Calculated properties

titanium tin selenide (TiSn2Se6), free-standing 2D crystal / LDA / average DOS within approximately ±0.2 eV of the Fermi level: 0.232 states/eV per atom
tetragonal Mo-Co-Al compound MoCo4Al5 (P4/mmm) / r2SCAN / V/N: 12 A^3/atom
rhombohedral carbon dioxide (R-3c), P = 4 GPa / BLYP+D3 / V/N: 12 A^3/atom; vs experimental value: CO2 (Pa-3) at ambient pressure: volume 14.82 Å³/atom (150 K, diffraction)
hexagonal barium arsenide (Ba5As3) (P63/mcm), (0001) in-plane biaxial strain of +3% / r2SCAN / strain along the (0001) plane normal: -3.202 %
tetragonal Fe5B2Pb (I4/mcm) / PBEsol / ΔE_f: 0.0 eV/atom
Mg2LuTaO6 (R3) / LDA (remark: doubtful: it includes the strain energy of another functional's geometry) / ΔE_f: -3.3 eV/atom
tetragonal Nb-Zn-Tl compound NbZn2Tl (P4/mmm) / PET-MAD-S 1.6 (machine-learned potential) / V/N: 17 A^3/atom
tetragonal BaSb4O6 (P4/mmm), at the lattice parameters of BaV4O6 / r2SCAN / bulk modulus B_0: 453 GPa
C7H7ClO4 (P-1), +1.5% biaxial strain in the (010) plane / HSE06+D3 / theoretical VBM–CBM gap: 3.9 eV
Sn5Ge10Pb (P3m1), +2% biaxial strain in the (0001) plane / PET-OMat-S (machine-learned potential) / energy relative to the unstrained structure: 6.906 meV per atom / mean in-plane normal stress in the tension-positive convention: 1.853 GPa
hexagonal cesium scandium telluride (CsScTe2) (P63/mmc) / LDA (VWN) / m_e*: 0.53 m0
wolframite-type InVO4 (P2/c), -1% biaxial strain in the (100) plane / r2SCAN / length of lattice vector a: 4.790 Å / b-axis length: 5.579 Å / c-axis length: 4.903 Å / density: 5.828 g/cc / average nearest-neighbor distance: 1.836 Å / shortest In–neighbor distance in the first coordination shell: 2.082 Å; vs experimental value: unstrained InVO4 (phase not stated): density 4.61 g/cm³ (crystalline phase)
Sr3Sc2O6 (I4/mmm) / mBJ / directionally averaged hole effective mass (harmonic mean): 1.500 m0
monoclinic Rh-Cu-Al compound Rh2CuAl (P2/m) / LDA / V/N: 13 A^3/atom
orthorhombic YTaN2O (Ima2) / MACE-MPA-0 (machine-learned potential) / softest optical mode frequency at q = 0 (negative if unstable): 72.81 cm^-1
tetragonal Ag-Pt compound Ag7Pt2 (I4/mmm) / PBEsol / V/N: 16 A^3/atom
monoclinic RePtS2Se2 (Pm) / RPA@r2SCAN (remark: doubtful: it includes the strain energy of another functional's geometry) / ΔE_f: -0.2 eV/atom
rhombohedral Nb4C3P (R-3m) / PET-OMat-S (machine-learned potential) / ΔE_f: -0.6 eV/atom
monoclinic lead titanium oxide (PbTi3O7) (P21/m), -1% uniaxial deformation along [100] / PBEsol / V/N: 12 A^3/atom
ScAsO4 (P21/c) / LDA / m_e*: 0.52 m0
trigonal ordered Be2ZnSe2.5Te0.5 (P3m1), (0001) in-plane biaxial strain of -0.5% / PBEsol0 / theoretical VBM–CBM gap: 3.5 eV
orthorhombic Cs3H2F (Cmmm) / M06-SX (remark: doubtful: it includes the strain energy of another functional's geometry) / ΔE relative to the I4/mmm configuration: 1.108 meV per atom
rhombohedral tantalum niobium tungsten carbide (TaNb2WC4) (R-3m), ordering with R-3m symmetry, 20% of pairs unlike / r2SCAN+D3(BJ) / ΔE_f: -0.5 eV/atom
orthorhombic ordered InP0.2As0.8 (Imm2), (100) in-plane biaxial strain of +2.25% / r2SCAN / V/N: 29 A^3/atom
tetragonal indium monoselenide (I4/mmm), (001) in-plane biaxial strain of -0.5% / OFR2 / average DOS within approximately ±0.2 eV of the Fermi level: 0.124 states/eV per atom / energy relative to the unstrained structure: 0.570 meV per atom / mean in-plane normal stress in the tension-positive convention: -0.604 GPa
Fe4CoAl5 (P4/mmm) / PBEsol+DMFT / largest persistent d-electron local moment in the paramagnet: 0.607 μB / maximum instantaneous local moment of a d shell: 1.733 μB / mass enhancement m*/m: 1.694
monoclinic Te3Se4 (C2/m), P = 6 GPa / LDA / V/N: 23 A^3/atom
Sc5AuAg4 (P4/mmm) / PET-OMat-S (machine-learned potential) (remark: without LO-TO splitting) / highest Γ-point phonon frequency: 209 cm^-1
orthorhombic Ti2Mo2CN (Imm2), (100) in-plane biaxial strain of -1.5% / PET-MAD-S 1.6 (machine-learned potential) / V/N: 12 A^3/atom
orthorhombic Ba-Co-Bi compound BaCoBi2 (Cmcm) / PBEsol / ΔE_f: -0.4 eV/atom
γ-TeO2 (P212121), +2.25% shear strain between [010] and [100] / r2SCAN / theoretical VBM–CBM gap: 3.5 eV; vs experimental value: unstrained TeO2 (amorphous): optical gap 3.37 eV
rhombohedral Pb4SiC5 (R3m) / r2SCAN+rVV10 / average DOS within approximately ±0.2 eV of the Fermi level: 0.369 states/eV per atom